{"compound": "(11-20) rhombohedral Ga3Al2As5 surface", "space_group": "R3m", "system": "6.1 Å thick film", "lab value": "Al0.40Ga0.60As (alloy, F-43m): band gap 1.92 eV (film, 296 K, band-edge photoluminescence peak energy, composition by AES)", "method": "PBE+D3(BJ)", "computed VBM–CBM gap [eV]": 0.35}
{"compound": "(010) orthorhombic SiO2 surface", "space_group": "Pna2_1", "system": "10.6 Å thick film", "lab value": "SiO2 (P3221): optical gap 8.5 eV (the onset of absorption, not the exciton's peak, at 80 K, by optical absorption, on a single crystal)", "method": "HSE06@PBE", "computed VBM–CBM gap [eV]": 5.66}
{"compound": "tetragonal BaPbSr2Hf4O12", "space_group": "P4/mmm", "method": "DFT-r2SCAN", "computed VBM–CBM gap [eV]": 4.06}
{"compound": "(100) tetragonal InGaAl2N4 surface", "space_group": "I-4", "system": "11.5 Å thick film", "method": "DFT (LDA)", "computed VBM–CBM gap [eV]": 0.40}
{"compound": "corundum-type In2O3", "lab value": "optical gap 3.08 eV (rhombohedral (corundum-type), from the matched diffraction card and hexagonal indexing, powder, UV-visible absorption)", "method": "HSE06@PBE", "computed VBM–CBM gap [eV]": 2.40}
{"compound": "beta-GaSe", "space_group": "P63/mmc", "system": "sheet, 2 layers", "lab value": "GaSe (P63/mmc): band gap 2.3 eV (film, 3 layers, 77 K, scanning tunnelling spectroscopy)", "method": "DFT-HSE06", "computed VBM–CBM gap [eV]": 2.37}
{"compound": "Sn3S5Se", "space_group": "R3", "system": "sheet, 3 layers", "method": "HSE06@PBE", "computed VBM–CBM gap [eV]": 1.96}
{"compound": "(10-10) hexagonal Na3Bi surface", "space_group": "P6_3/mmc", "system": "4.7 Å thick film", "lab value": "Na3Bi (bilayer (two triple layers), (001) oriented, P63/mmc): band gap 0.41 eV (few layers, film, 2 layers, 5 K, scanning tunnelling spectroscopy)", "method": "DFT-PBEsol", "computed VBM–CBM gap [eV]": 0.23}
{"compound": "rhombohedral CdZnO2", "space_group": "R3m", "method": "DFT-PBEsol", "computed VBM–CBM gap [eV]": 0.00}
{"compound": "(110) C1b MnPtSb surface", "system": "10.9 Å thick film", "method": "DFT-PBEsol", "computed VBM–CBM gap [eV]": 0.00}
{"compound": "(100) tetragonal In3P2As surface", "space_group": "I-4m2", "system": "8.5 Å thick film", "method": "LAK", "computed VBM–CBM gap [eV]": 1.55}
{"compound": "(11-20) hexagonal Sc4InGa surface", "space_group": "P-6m2", "system": "9.9 Å thick film", "method": "DFT-PBEsol", "computed VBM–CBM gap [eV]": 0.00}
{"compound": "tetragonal Ti2Pt2SiGe", "space_group": "P-4m2", "method": "r²SCANh", "computed VBM–CBM gap [eV]": 1.71}
{"compound": "monoclinic Ge2TeSe", "space_group": "Pm", "method": "GW (G₀W₀@PBE)", "remark": "doubtful: the step to a band edge, which was taken from another method's bands, may not hold here", "computed VBM–CBM gap [eV]": 0.00}
{"compound": "rhombohedral InSe", "space_group": "R3m", "system": "free-standing 2D crystal, 1L nanosheet", "lab value": "InSe (gamma, layered, R3m): optical gap 1.9 eV (few layers, 2 layers, photoluminescence)", "method": "optB86b-vdW", "computed VBM–CBM gap [eV]": 1.61}
{"compound": "(110) cubic NbO surface", "space_group": "Pm-3m", "system": "16.8 Å thick film", "lab value": "bulk NbO (Pm-3m): band gap 0 eV (a metal, no gap)", "method": "DFT-PBE", "computed VBM–CBM gap [eV]": 0.00}
{"compound": "rhombohedral Al2CS", "space_group": "R3m", "method": "DFT-r2SCAN", "computed VBM–CBM gap [eV]": 1.18}
{"compound": "monoclinic Ge2Hf3SiN8", "space_group": "Pm", "method": "DFT-PBEsol", "computed VBM–CBM gap [eV]": 1.88}
{"compound": "(11-20) delafossite AgInO2 surface", "system": "9.9 Å thick film", "lab value": "AgInO2 (R-3m): optical gap 2.1 eV (from a Tauc plot, at an unstated temperature, by diffuse reflectance, on a powder)", "method": "HSE06@PBE", "computed VBM–CBM gap [eV]": 1.58}
{"compound": "InP", "system": "(110) surface slab, around 12 Å in thickness", "method": "BLYP+D3(BJ)", "computed VBM–CBM gap [eV]": 1.28}
{"compound": "(11-20) hexagonal Sc2TaNbN4 surface", "space_group": "P-6m2", "system": "6.2 Å thick film", "method": "DFT-PBE", "computed VBM–CBM gap [eV]": 0.00}
{"compound": "rhombohedral WS2", "system": "free-standing 2D crystal, 2L", "lab value": "WS2 (R3m): optical gap 1.95 eV (film, 1 layer, 295 K, micro-photoluminescence peak)", "method": "HSE06@PBE", "computed VBM–CBM gap [eV]": 1.90}
{"compound": "(001) monoclinic Li9Al4 surface", "space_group": "C2/m", "system": "15.5 Å thick film", "method": "r²SCAN+D3(BJ)", "computed VBM–CBM gap [eV]": 0.00}
{"compound": "ilmenite-type MgSnO3", "space_group": "R-3", "lab value": "MgSnO3 (phase not stated): optical gap 3.38 eV (film, direct allowed, spray-deposited from 1:1 Mg:Sn solution, annealed at 500 C, Tauc plot)", "method": "HSE06@PBE", "computed VBM–CBM gap [eV]": 4.48}